First-principles data

According to CHGNet 0.3.0 (machine-learned potential), La₃Cu₂O₇ (space group I4/mmm) has a volume of 13 Å³/atom.
According to TASK, SiBr₄ (space group I4̄3m) (1 GPa) has a mean electron mass of 1.52 m_e.
At the r²SCAN-L level, TiCr₅Ge₂ (space group P4̄m2) (12 GPa) shows a density of states within about 0.2 eV of the Fermi level of 0.650 states/eV per atom.
At the MS0 level, Ga₂Al₃N₃P₂ (space group R3m) shows a calculated band gap of 0.0 eV.
According to G0W0+BSE, Mg₂Ti₂Ir₂InAl (space group P4̄m2) (-1% isotropic strain within the (001) plane) has a median energy of the optical transitions of 2.713 eV.
At the DFT (r2SCAN) level, CsTcF6 (space group R-3m) (remark: doubtful: two programs disagree under PBEsol) shows a volume of 18 Å³/atom.
At the MS0 level, ZrCoNiZn (space group F222) (+1.5% isotropic strain within the (110) plane) shows a density of states within about 0.2 eV of the Fermi level of 0.475 states/eV per atom and a mean Fermi velocity of 4.050 10⁵ m/s.
According to MS-B86bl, ordered Sn₁.₅Si₁.₅Pb (space group P3m1) (4 GPa) has a volume of 29 Å³/atom.
According to optB88-vdW, Nb₂Se₃ (space group P2₁/m) (biaxially strained by +3.6% in the (100) plane, cell otherwise fixed) has a calculated band gap of 0.0 eV. Experimentally, unstrained Nb2Se3 (P21/m) has a band gap of 0 eV (a metal, no gap).
At the DFT (PBEsol) level, Ti₃NbFe (space group C2/m) (6 GPa) shows a density of states within about 0.2 eV of the Fermi level of 0.987 states/eV per atom.
According to r²SCAN-L, Mo₄GaSiC₂ (space group P6̄m2) has an energy of formation of -0.1 eV/atom.
According to r²SCAN+D3(BJ), C12H14N4O6Zn (space group P-1) (at 0.5 GPa) (remark: doubtful) has a hole mass (harmonic mean over directions) of 2.661 m_e.
According to PET-OMat-S (machine-learned potential), CrCo₂ (space group Cmcm) (-2% isotropic strain within the (001) plane) has a volume of 10 Å³/atom.
At the HISS level, NbMoSi₂C₄ (space group P3m1) shows a volume of 12 Å³/atom.
At the DFT (LDA) level, C30H20 (space group P-1) (at 1 GPa) (remark: doubtful) shows a hole mass (harmonic mean over directions) of 6.842 m_e.
At the DFT (LDA) level, Hf₆MnAsP (space group P6̄) (FM ordering) (remark: doubtful) shows a largest spin moment on one atom of 0.421 μB.